CrMoN2 [Cm], +2.4% biaxial strain in (100), no Poisson relaxation | DFT (PBEsol) | average in-plane stress (σxx + σyy)/2 (tensile > 0): 18.71 GPa
ordered Ba0.5Sr0.5MoO3 [P4/mmm] | DFT (PBEsol) | average volume per atom: 12.7 Å^3/atom
ordered InP0.5As0.5 [P-4m2], strained +6.75% in shear between [001] and [100] | DFT (r2SCAN) | lowest q = 0 optical phonon frequency ν_opt (minus sign if imaginary): 60.83 cm-1
ordered Hg0.5Zn0.5Te [P-4m2] | DFT (PBEsol) | cell length a: 4.441 Å | c: 6.308 Å | D_calc: 6.957 g cm⁻³ | mean nearest-neighbour (NN) spacing: 2.687 Å | shortest Zn nearest-neighbour distance: 2.648 Å | distance from Zn to its farthest first-shell neighbor: 2.648 Å
SrPbHf2O6 [P4/nbm] | DFT-LDA | computed bandgap: 3.21 eV
ordered Hf0.5Ti0.5S2 [Pc] | hybrid DFT (HSE06) | computed bandgap: 1.28 eV
ordered ZnS0.2Te0.8 [R3m] | DFT (PBEsol) | D_calc: 5.519 g cm⁻³ | mean nearest-neighbour (NN) spacing: 2.533 Å | cell length a: 4.201 Å | c: 51.34 Å | mean bond length between the Zn site and its 4 nearest neighbours: 2.573 Å
orthorhombic perovskite KNbO3 | DFT (PBEsol) | distance from Nb to its farthest first-shell neighbor: 2.143 Å
ZnO | DFT (PBEsol) | C33: 217.3 GPa | C44: 35.25 GPa | polycrystalline Poisson's ratio ν (Hill average): 0.377 | polycrystalline longitudinal elastic wave velocity vl: 5.896 km/s | transverse elastic wave velocity in the polycrystal: 2.620 km/s | elastic Debye temperature θD: 386.7 K; vs experiment: C33 213.8 GPa (wurtzite), C44 44 GPa (hexagonal), Poisson's ratio 0.345 (isotropic average of measured elastic constants), longitudinal speed of sound 5.96 km/s (Voigt-Reuss-Hill average of measured elastic constants), transverse speed of sound 2.857 km/s (wurtzite, single crystal, 298 K, Hill average from single-crystal constants, ultrasonic pulse), Debye temperature 419 K (298 K, from elastic constants, sound velocities)
CaPbHf2O6 [P4/mmm] | DFT (PBE) (remark: doubtful) | hole effective mass (harmonic mean over directions): 1.877 mₑ
Na2Re2NiO7 [Cmcm] | PBE+U | ΔEf: -1.73 eV per atom
RbBr [P63/mmc] | DFT (PBE) | average volume per atom: 53.2 Å^3/atom; vs experiment: RbBr (Fm-3m): volume 40.65 Å³/atom (diffraction)
Li7Sn2 [Cmmm], +1.5% uniaxial strain along [010] | LDA+SOC | average DOS within approximately ±0.4 eV of the Fermi level: 0.164 states/eV per atom
BaPI [Cc] | GLLB-SC | electron effective mass m*: 0.20 mₑ
WTeSe, 2D slab | DFT-LDA (remark: without LO-TO splitting) | top zone-centre optical mode: 288 cm-1
In3Sn [Cmmm], (010) plane strained biaxially by +1.5% | PET-OMAD-S (machine-learned potential) (remark: doubtful: it relaxed to a cell whose proportions differ from the given one's by over 8%; without LO-TO splitting) | top zone-centre optical mode: 112 cm-1